First-principles data

PET-MAD-S 1.6 (machine-learned potential) gives AuCuAl (Ama2) a VRH shear modulus G of 34.69 GPa, a Hill Young's modulus E$_{H}$ of 95.46 GPa, a ν$_{H}$ of 0.376, a longitudinal sound velocity v$_{l}$ (polycrystalline) of 3.977 km/s, an isotropic aggregate V$_{S}$ of 1.773 km/s and a θ$_{D}$ from elastic constants of 244.7 K. PET-OMAD-S (machine-learned potential) gives tungsten diboride (R$\bar{3}$m, #166) a B$_{0}$ of 299 GPa. Experiment gives WB2 (P63/mmc) a bulk modulus of 349 GPa (powder, ultrasonic). r²SCAN+D3(BJ) gives NaBrF$_{2}$ (P6$_{3}$/mmc, #194) an ε$_{s}$ of 6.1. HSE predicts that K$_{2}$LaBiS$_{4}$ (potassium lanthanum bismuth sulfide) (P2/m, #10) has an average volume per atom of 28.2 Å^3/atom. PET-OMat-S (machine-learned potential) predicts that HfPtNiZn intermetallic (F$\bar{4}$3m, #216) (under biaxial strain of +2% in the (111) plane, other dimensions fixed) has a softest optical mode frequency at q = 0 (negative if unstable) of 76.01 cm-1. HSE predicts that Cu$_{2}$GaBTe$_{4}$ (I$\bar{4}$, #82) has a highest phonon frequency at q = 0 for the cell used in the calculation of 513.1 cm-1. HSE predicts that Ga$_{3}$AlNAs$_{3}$ (Pmm2, #25) has an average volume per atom of 19.2 Å^3/atom. r²SCAN predicts that Mo2Nb2CN3 (Pmm2) (on the lattice of Ta2Nb2CN3) has a mean nearest-neighbour (NN) spacing of 2.230 Å and an average distance from the Mo site to its 6 nearest neighbors of 2.229 Å.